gamma′-tetranickel nitride (+1.2% isotropic strain within the (001) plane) was studied in DFT-PBEsol, where its lowest zone-centre optic mode frequency (negative when imaginary) equals 115.0 cm-1. orthorhombic Al2PBi [Pmc21] was studied in DFT-r2SCAN, where its formation enthalpy equals -0.30 eV per atom. Within DFT-HSE06, orthorhombic Ru5Ga [Cmmm] is found to have a lowest zone-centre optic mode frequency (negative when imaginary) of 56.84 cm-1. Within SevenNet-l3i5 (machine-learned potential), Zr3Sn [Pm-3m] is found to have a volume per atom of 22.4 Å3/atom. Measurements on Zr3Sn (Pm-3n) find a volume of 22.31 Å³/atom (diffraction).